Simulation summary

SCAN+rVV10 run on Sn2NaYS4 [#10] finished: V/N = 23.4 Å^3/atom
PET-OMat-S (machine-learned potential) run on Bi2Ag2NaRb3 [#6] finished: V/N = 38.7 Å^3/atom
DFT (r2SCAN) run on calcium titanate (CaTiO3) [#127] finished: V/N = 11.3 Å^3/atom [experiment: CaTiO3 (Pnma): volume 11.18 Å³/atom (298 K, diffraction)]
DFT (r2SCAN) run on Sn3PdRh2La2 [#38], +2% biaxial strain in the (001) plane finished: V/N = 24.0 Å^3/atom
WC run on MnMgBr6 [#149] finished: V/N = 24.9 Å^3/atom
PET-OMat-S (machine-learned potential) run on Pt6TiCd [#123] finished: V/N = 15.9 Å^3/atom
hybrid DFT (HSE06) run on A15 SnV3 [#223], -3.6% uniaxial strain along [111] finished: V/N = 14.7 Å^3/atom [experiment: unstrained SnV3 (Pm-3n): volume 14.99 Å³/atom (diffraction)]
DFT-PBEsol run on NbTaO5 [#6] finished: V/N = 13.7 Å^3/atom
HSE03 run on PdSr3Ba [#107] finished: V/N = 48.5 Å^3/atom
BEEF-vdW run on PtVHf2 [#123] finished: V/N = 18.0 Å^3/atom
DFT (LDA) run on MgCu2-type Ni2Sc finished: V/N = 12.7 Å^3/atom [experiment: volume 13.84 Å³/atom (diffraction)]
MACE-MPA-0 (machine-learned potential) run on CaSrF4 [#63] finished: V/N = 18.6 Å^3/atom